{"formula": "tetragonal PrN2", "sg": "I4/mmm, tetragonal", "xc": "a learned potential, quasi-harmonic to first order, on a structure that the potential relaxed and DFT didn't", "axial thermal expansivity (1/c)(dc/dT) at 300 K from an ML potential [×10⁻⁶ K⁻¹]": 8.0}
{"formula": "chalcostibite CuSbS2", "xc": "r2SCAN+D4", "V/N [Å³ per atom]": 20.6, "observed": "volume 20.69 Å³/atom (diffraction)"}
{"formula": "BaAlH5", "sg": "Pna21", "xc": "r²SCAN", "computed electronic band gap [eV]": 3.19}
{"formula": "cubic Rh3InN", "sg": "Pm-3m, cubic", "xc": "GGA-PBEsol", "V/N [Å³ per atom]": 13.4}